Calculated properties

1. AlWN2 (space group P3m1), -1.5% (0001) biaxial strain: PBE relative change in the (0001) interplanar spacing 0.821 %
2. Zn2HgO3 (space group Cm): PBEsol theoretical band gap E_g 0.00 eV
3. TaSiC2 (space group P63mc): PBE c33 395.3 GPa, c44 58.59 GPa
4. Ni3CoGe2Si2 (space group Pm): PET-OMat-S (machine-learned potential) bulk modulus K 156 GPa
5. tungsten phosphide (WP) (space group P63mc): PW91 DOS within ~0.2 eV of E_F 0.649 states/eV per atom, average electron speed at the Fermi level 4.600 10⁵ m/s, energy relative to the WC-type phase 514.8 meV/atom
6. CoHfSi4 (space group Amm2), fixed HfTiSi4 cell: PBEsol mean NN distance 2.470 Å, mean bond length between the Co site and its 10 nearest neighbours 2.573 Å
7. Cu2Sc (space group I4/mmm): PET-OMAD-S (machine-learned potential) (remark: without LO-TO splitting) highest-frequency Γ mode without LO–TO splitting 266 cm-1
8. half-Heusler AuLiSb: r2SCAN mean atomic volume 21.6 Å3/atom
9. AgGa (space group R-3m): PBE theoretical band gap E_g 0.00 eV
10. RuIr2NbO8 (space group Imm2): PBEsol maximum first-shell bond length around oxygen 2.059 Å
11. trigonal Te (space group P3221), at 1 GPa: LDA mean atomic volume 31.3 Å3/atom; vs measured: Te (P3121) at ambient pressure: volume = 33.99 Å³/atom (diffraction)
12. Pt (space group Fm-3m): AM05 mean atomic volume 14.9 Å3/atom; vs measured: volume = 15.09 Å³/atom (diffraction)